With r2SCAN, we obtain for the (010) surface plane of ordered Ga₀.₅Al₀.₅Sb (Cm, no. 8) (5.6 Å film) (remark: doubtful: it includes the strain energy of another functional's geometry) a surface energy γ of 0.22 J m⁻².
With PBE+D3(BJ), we obtain for a 2D form of ordered GaTe₀.₅Se₀.₅ (R3m, no. 160) (3 layers) a mean NN distance of 2.518 Å, a vertical distance between the top and bottom atoms of 21.18 Å and a mean interlayer spacing ⟨d⟩ of 8.136 Å.
Calculations on a neutral Pt vacancy (V_{Pt}) in LiMg₂Pt (Fm3̄m, no. 225) (32-atom cell) with PBEsol yield a density of states within about 0.4 eV of the Fermi energy of 0.355 states/eV per atom.
With PBEsol, we obtain for the (101) surface plane of Sc₂BiO₄Br (P4/mmm, no. 123) (3.6 Å film) a surface energy γ of 0.55 J m⁻².
Calculations on a 2D form of GeSiO₃ with PBEsol yield a theoretical energy gap of 4.32 eV.
Calculations on AuCuAl₄ (I422, no. 97) with PBEsol yield a ΔHf of -0.21 eV/atom.
With LDA, we obtain for the (010) surface plane of Ti₃Cr₃S (Cm, no. 8) (3.8 Å film) (remark: doubtful) a density of states within about 0.2 eV of the Fermi energy of 1.636 states/eV per atom.
Calculations on the (111) surface plane of L12 AlFe₃ (6.2 Å film) with PBE yield a density of states within about 0.2 eV of the Fermi energy of 1.174 states/eV per atom and a largest local spin magnetic moment μ_spin of 2.225 μB.
Calculations on a Bi-for-Se substitution (Bi_{Se}) in Pb₃S₂Se (P3̄m1, no. 164) (1 in 4) with MACE-MPA-0 (machine-learned potential) yield a substitution energy E_sub of 1.96 eV.
With PET-OMat-S (machine-learned potential), we obtain for Li₂CaAg₃ (P3̄m1, no. 164) a Debye temperature from elastic wave velocities of 212.2 K.
Calculations on the (001) surface of Ta2C (Fd-3m) (8.8 Å film) with optB88-vdW yield a density of states within about 0.2 eV of the Fermi energy of 0.688 states/eV per atom.
Experiment gives GaS (P63/mmc) an ionisation energy of 6.5 eV (ultraviolet photoemission in ultrahigh vacuum). With HSE06@PBE, we obtain for a sheet of GaS (R-3m) (3 layers) an ionization energy of 6.22 eV.
Calculations on CdZnAl₃GaO₈ (R3m, no. 160) with LAK (remark: doubtful: it includes the strain energy of another functional's geometry) yield a ΔH_mix relative to CdZnGa₄O₈ (F4̄3m) and CdZnAl₄O₈ (F4̄3m) of 3.513 meV atom⁻¹.
Calculations on the (010) surface of TiNbS4 (Cmmm) (8.4 Å film) with SevenNet-l3i5 (machine-learned potential) yield a surface energy γ of 0.12 J m⁻².
Calculations on the (010) surface plane of FeCoB₂ (Amm2, no. 38) (8.6 Å film) with PBE yield a total magnetic moment per atom of 0.40 μB/atom.
With r2SCAN+SOC, we obtain for the (112̄0) surface plane of InBP₂ (R3m, no. 160) (5.4 Å film) an E_vac − E_CBM of 4.04 eV.
With revPBE, we obtain for a 2D form of MoW₃S₄Se₄ (remark: doubtful) an ionization energy of 5.65 eV.
As measured, bulk AgGaS2 (I-42d) has a band gap of 2.73 eV. With PBE0@PBE, we obtain for the (110) surface of chalcopyrite AgGaS2 (I-42d) (10.2 Å film) a theoretical Eg^dir of 3.436 eV.
Calculations on GdGa₃O₆ (R3, no. 146) with MACE-MPA-0+D3(BJ) (machine-learned potential) yield a ΔHf of -2.43 eV/atom.
With HSE06@PBE, we obtain for a neutral S vacancy (site 1 of 4) in HgZnGa4S8 (P1) (28-atom cell) a theoretical largest spacing between adjacent energy levels near the Fermi level of 2.707 eV and a theoretical highest occupied to lowest unoccupied eigenvalue gap of 2.707 eV.
Calculations on the (110) surface plane of NbCo₂Al (P4/mmm, no. 123) (4.0 Å film) with PBE yield a theoretical energy gap of 0.00 eV.
With PBE+D3(BJ), we obtain for SnSiO4 (I-4) a theoretical Eg^dir of 3.607 eV.
As measured, undoped Na2PdC2 (P-3m1) has a smallest direct gap of 2.09 eV (powder, diffuse reflectance). Calculations on a B-for-C substitution (B_{C}) in Na₂PdC₂ (P3̄m1, no. 164) (1 in 12) with r2SCANh (remark: doubtful) yield a theoretical largest spacing between adjacent energy levels near the Fermi level of 0.645 eV, a total magnetization of the cell of 1 μB and a largest local spin magnetic moment μ_spin of 0.274 μB.
Calculations on a 2D form of Hf₂ZrSn₃Se₁₂ with SevenNet-0 (machine-learned potential) yield a ΔHf of -0.87 eV/atom.
In the lab, Nd2CuO4 (I4/mmm) shows a volume of 13.45 Å³/atom (20 K, diffraction). Calculations on neodymium cuprate (I4/mmm, no. 139) with PBEsol yield an average volume per atom of 12.7 A^3/atom.
Calculations on the (110) surface of PbSn4Se5 (I4/mmm) (12.0 Å film) with rVV10 yield an E_vac − E_CBM of 3.72 eV.
As measured, Be (P63/mmc) has a volume of 8.11 Å³/atom (diffraction). With PBE, we obtain for Be (P63/mmc) an average volume per atom of 7.9 A^3/atom.
With PBEsol, we obtain for a (001)-oriented film of manganese monosulfide (about 12 Å thick, with Ni for the outermost Mn) a mean NN distance of 2.274 Å, a vertical distance between the top and bottom atoms of 9.949 Å and a substituent–host nearest-neighbor distance in the film of 2.191 Å.
With PBEsol, we obtain for a (101̄0)-oriented film of strontium (about 7 Å thick, with Ba for the outermost Sr) a mean NN distance of 4.114 Å, a vertical distance between the top and bottom atoms of 5.153 Å and a substituent–host nearest-neighbor distance in the film of 4.188 Å.
Calculations on the (100) surface plane of chromium niobate (I4̄m2, no. 119) (7.7 Å film) with AM05 yield an E_vac − E_CBM of 4.57 eV.
Calculations on the (100) surface plane of FeB-type zirconium monosilicide (3.5 Å film) with PET-MAD-S 1.6 (machine-learned potential) yield a surface energy γ of 2.45 J m⁻².
Calculations on ordered Hf₀.₂₅Zr₀.₇₅O₂ (Pmm2, no. 25) with revTPSS yield a theoretical largest spacing between adjacent energy levels near the Fermi level of 4.258 eV and a theoretical highest occupied to lowest unoccupied eigenvalue gap of 4.258 eV.